monoclinic HgI$_3$SbZn$_2$ [#6] | TASK | hole effective mass (harmonic mean over directions) 0.263 m0
monoclinic ClInS [#11] | rVV10 (remark: doubtful: it relaxed to a cell whose proportions differ from the given one's by over 8%; without LO-TO splitting) | maximum zone-center phonon frequency (no LO-TO splitting) 338 1/cm
trigonal CNNb$_2$Ta$_2$ [#156] | WC | ΔE$_f$ -0.8 eV/atom
rhombohedral HfP$_2$Sc [#166] | TM | ΔE$_f$ -1.5 eV/atom
La4Zn4Ge2InSn [Imm2] | MACE-MPA-0 (machine-learned potential) | cell volume per atom 25 Å³/atom
WPd4 [I4/mmm] | MACE-MPA-0 (machine-learned potential) | lowest ω$_{opt}$(Γ) (< 0 if imaginary) 76.70 1/cm
cubic BInTi$_3$ [#221] | WC | density of states within about 0.2 eV of the Fermi energy 0.727 states/eV per atom
chromium aluminum hydride (CrAlH6) [#148] | PBEsol | computed E$_{gap}$ 1.4 eV
rhombohedral strontium nitride fluoride [#166] | PBEsol (remark: doubtful) | hole effective mass (harmonic mean over directions) 2.596 m0
cubic CaCs$_2$F$_6$Mg [#225] | LDA (remark: doubtful) | hole effective mass (harmonic mean over directions) 1.893 m0
Ta6CN2 [P312] | PET-OMAD-S (machine-learned potential) | C$_{44}$ 154.3 GPa | polycrystalline Poisson's ratio ν (Hill average) 0.283 | polycrystalline longitudinal sound velocity 5.310 km s⁻¹ | aggregate shear-wave velocity V$_S$ 2.920 km s⁻¹ | Debye characteristic temperature from elastic data 409.5 K
tetragonal Al$_2$GaInSb$_4$ [#115] | r2SCAN | computed E$_{gap}$ 0.8 eV
monoclinic AsKLaRbSe$_4$ [#10] | r2SCAN50 | computed E$_{gap}$ 3.6 eV
SrBi2S6 [P-31m], +1% uniaxial strain along [1-100] | SevenNet-l3i5 (machine-learned potential) | lowest ω$_{opt}$(Γ) (< 0 if imaginary) 49.92 1/cm
chalcopyrite ZnSiAs2 [I-42d] | PBEsol | lowest ω$_{opt}$(Γ) (< 0 if imaginary) 72.21 1/cm | mean phonon thermal conductivity κ$_{ph}$ at a temperature of 300 K 19.34 W m-1 K-1 | lattice thermal conductivity perpendicular to the c axis at 300 K 19.69 W m-1 K-1 | phonon thermal conductivity along the c-axis at 300 K 18.65 W m-1 K-1 | lattice thermal conductivity (κ$_{xx}$ + κ$_{yy}$ + κ$_{zz}$)/3 at 300 K with one isotope per element 20.01 W m-1 K-1; vs measured: thermal conductivity 14 W/(m K) (298 K), thermal conductivity 0.14 W/(cm K) (300 K)
trigonal GeI$_6$InSb [#149] | SevenNet-0 (machine-learned potential) | bulk modulus K 10 GPa
tetragonal PdPt$_3$ [#139], ε$_{biax}$ = +3% in the (001) plane | AM05 | cell volume per atom 15 Å³/atom
CsLiCdO2 [P3m1] | vdW-DF-cx | computed direct band gap 1.445 eV
monoclinic MoTa$_{10}$W [#12], ε$_{biax}$ = +0.75% in the (001) plane | HSE06 | computed E$_{gap}$ 0.0 eV
orthorhombic CdHg$_2$Te$_5$Zn$_2$ [#44] | LDA (remark: doubtful: it includes the strain energy of another functional's geometry) | ΔE$_f$ -0.3 eV/atom
L10 CoPt, [110] axis strained uniaxially by +1.2% | MEAM (force field) | cell volume per atom 14 Å³/atom; vs measured: unstrained CoPt (P4/mmm): volume 13.34 Å³/atom (diffraction)
cubic CHf$_3$Si [#221] | PBEsol (remark: doubtful; without LO-TO splitting) | maximum zone-center phonon frequency (no LO-TO splitting) 616 1/cm
LaPtSbO6 [P312], -0.8% biaxial strain in the (0001) plane | HSE12 | computed E$_{gap}$ 4.7 eV
monoclinic NiPbZr$_2$ [#11] | HSE06 | computed E$_{gap}$ 0.0 eV